strontium calcium silver fluoride (SrCaAg$_2$F$_8$) in I422 / r²SCAN / ρ 4.707 g cm⁻³ / average nearest-neighbor distance 2.155 Å / unit-cell parameter a 5.651 Å / unit-cell edge length c 10.95 Å / mean Ca–neighbor distance (8 nearest neighbors) 2.369 Å / mean Sr–neighbor distance (8 nearest neighbors) 2.481 Å
Ca8MgZn5 in Amm2 / r²SCAN / ρ 2.800 g cm⁻³ / average nearest-neighbor distance 3.065 Å / unit-cell parameter a 5.163 Å / length of lattice vector b 5.167 Å / unit-cell edge length c 29.87 Å / mean Mg–neighbor distance (12 nearest neighbors) 3.239 Å
intermetallic Fe$_2$Cu$_4$Al$_5$In$_3$ in C2 / r²SCAN / ρ 6.400 g cm⁻³ / average nearest-neighbor distance 2.541 Å / unit-cell parameter a 6.019 Å / length of lattice vector b 12.00 Å / unit-cell edge length c 6.071 Å / lattice angle β of the conventional cell 90.56 °
BaCuCrTeS$_2$ in P2$_1$/m / r²SCAN / ρ 5.213 g cm⁻³ / average nearest-neighbor distance 2.554 Å / unit-cell parameter a 8.688 Å / length of lattice vector b 3.940 Å / unit-cell edge length c 8.709 Å / lattice angle β of the conventional cell 108.2 °
Lu$_3$ScCS$_3$ in Amm2 / r²SCAN / ρ 7.783 g cm⁻³ / average nearest-neighbor distance 2.518 Å / unit-cell parameter a 3.667 Å / length of lattice vector b 10.48 Å / unit-cell edge length c 7.530 Å / mean Sc–neighbor distance (6 nearest neighbors) 2.614 Å
intermetallic LaPt$_4$ in I4/mmm / GGA-PBEsol / ρ 16.39 g cm⁻³ / average nearest-neighbor distance 2.630 Å / unit-cell parameter a 6.413 Å / unit-cell edge length c 4.529 Å / mean Pt–neighbor distance (9 nearest neighbors) 2.838 Å
Mg2HgHf3Ti3Ag3 in Cmm2 / GGA-PBEsol / ρ 9.283 g cm⁻³ / average nearest-neighbor distance 2.862 Å / unit-cell parameter a 4.276 Å / length of lattice vector b 12.92 Å / unit-cell edge length c 8.107 Å / mean Mg–neighbor distance (12 nearest neighbors) 2.987 Å
potassium zinc arsenide (K$_4$ZnAs$_2$) in R$\bar{3}$m / GGA-PBEsol / ρ 2.473 g cm⁻³ / average nearest-neighbor distance 2.896 Å / unit-cell parameter a 5.688 Å / unit-cell edge length c 26.72 Å / average distance from As to the nearest atom 2.291 Å [measured: a = 5.753, c = 26.866 Å (293 K, diffraction)]
indium aluminum gallium sulfide (In$_2$AlGaS$_4$) in C2 / GGA-PBEsol / ρ 4.078 g cm⁻³ / average nearest-neighbor distance 2.446 Å / unit-cell parameter a 9.811 Å / length of lattice vector b 7.964 Å / unit-cell edge length c 5.947 Å / lattice angle β of the conventional cell 127.2 °
Ba$_4$SnGeBi$_4$ in Cm / r²SCAN / ρ 6.752 g cm⁻³ / average nearest-neighbor distance 3.123 Å / unit-cell parameter a 13.20 Å / length of lattice vector b 4.723 Å / unit-cell edge length c 13.44 Å / lattice angle β of the conventional cell 112.2 °
titanium iridium germanide (TiIrGe) in Pnma / r²SCAN / ρ 11.37 g cm⁻³ / average nearest-neighbor distance 2.525 Å / unit-cell parameter a 6.294 Å / length of lattice vector b 3.944 Å / unit-cell edge length c 7.361 Å / mean Ge–neighbor distance (9 nearest neighbors) 2.614 Å [measured: a = 6.267, b = 3.944, c = 7.362 Å (polycrystal, 295 K, powder XRD, on the paper's own axes)]
MgHgCd$_6$S$_4$Se$_4$ in Pm / HSE / ρ 5.177 g cm⁻³ / average nearest-neighbor distance 2.566 Å / unit-cell parameter a 7.330 Å / length of lattice vector b 4.243 Å / unit-cell edge length c 14.07 Å / lattice angle β of the conventional cell 100.1 °
cesium magnesium manganese fluoride (Cs$_2$MgMnF$_6$) in P4/mmm / r²SCAN / ρ 4.957 g cm⁻³ / average nearest-neighbor distance 2.264 Å / unit-cell parameter a 6.008 Å / unit-cell edge length c 4.260 Å / mean Cs–neighbor distance (12 nearest neighbors) 3.007 Å
Sn2TiTe5Se in Cm / rev-vdW-DF2 / ρ 6.238 g cm⁻³ / average nearest-neighbor distance 2.758 Å / unit-cell parameter a 7.245 Å / length of lattice vector b 12.66 Å / lattice angle β of the conventional cell 90.67 ° / mean Se–neighbor distance (3 nearest neighbors) 2.746 Å
Pt$_5$Se$_3$S in P1 / r²SCAN / ρ 12.55 g cm⁻³ / average nearest-neighbor distance 2.407 Å / unit-cell parameter a 4.611 Å / length of lattice vector b 6.566 Å / unit-cell edge length c 11.11 Å / mean Se–neighbor distance (4 nearest neighbors) 2.496 Å
La4PbGeI4 in C2/m / HSE06+D3 / ρ 5.631 g cm⁻³ / average nearest-neighbor distance 3.194 Å / unit-cell parameter a 22.12 Å / length of lattice vector b 4.563 Å / unit-cell edge length c 7.900 Å / lattice angle β of the conventional cell 96.60 °